First-principles data

With DFT-r2SCAN, we obtain for the (001) Ruddlesden–Popper Sr4V3O10 surface a work function of 1.86 eV.
With DFT-r2SCAN, we obtain for Li3TlCl6 [C2/m] a ΔEf of -1.57 eV per atom.
Calculations on AlZr4N3 [Pm-3m] with DFT-r2SCAN yield a shear modulus of 111 GPa and a Young's modulus of 277 GPa.
With the RPA on a reaction (on r2SCAN's orbitals), we obtain for Rh3Ga [I4/mmm] an energy to release solid gallium (RPA) of 1.43 eV per Ga atom.
With DFT-r2SCAN, we obtain for chalcopyrite copper indium sulfide [I-42d] a volume of 21.2 Å³/atom. Measurements on it find a volume of 21.20 Å³/atom (diffraction).
Calculations on hexagonal ErInO3 with DFT-HSE06 (remark: 4f moments left out) yield a total magnetic moment per atom of 0.00 μB/atom.
Calculations on Cu2MgO3 [Pmmn] with r2SCAN+U+rVV10 yield a largest local moment of 0.64 μB, a Js of 0.00 T and an energetic preference for ferromagnetism over the lowest-lying alternative ordering of -86 meV per magnetic atom. When it is measured, the ordered moment is 0.32 μB (for Cu).
With DFT-r2SCAN, we obtain for CrTiTe4 [C2/m] a density of 6.05 g/cm³, a decomposition energy ΔEd (compound minus competing phases) of 16 meV/atom, a cohesive energy (E_coh) of 3.46 eV per atom and a DOS at the Fermi level of 0.36 per eV per atom.
With diffusion Monte Carlo on cohesion (with LDA's fixed nodes), we obtain for BaI2·2H2O [C2/c] a DMC atomization energy per atom of 3.64 eV per atom.
Calculations on TiCu4Al [Cmmm] with DFT-r2SCAN yield a ΔEf of -0.22 eV per atom.
Calculations on MnFe4Ga [P-3m1] with DFT-r2SCAN yield a total magnetic moment per atom of 2.18 μB/atom.
Calculations on cubic GeTe [Fm-3m] with r2SCAN+rVV10 yield a volume of 26.3 Å³/atom. Experiment gives it a volume of 27.27 Å³/atom (diffraction).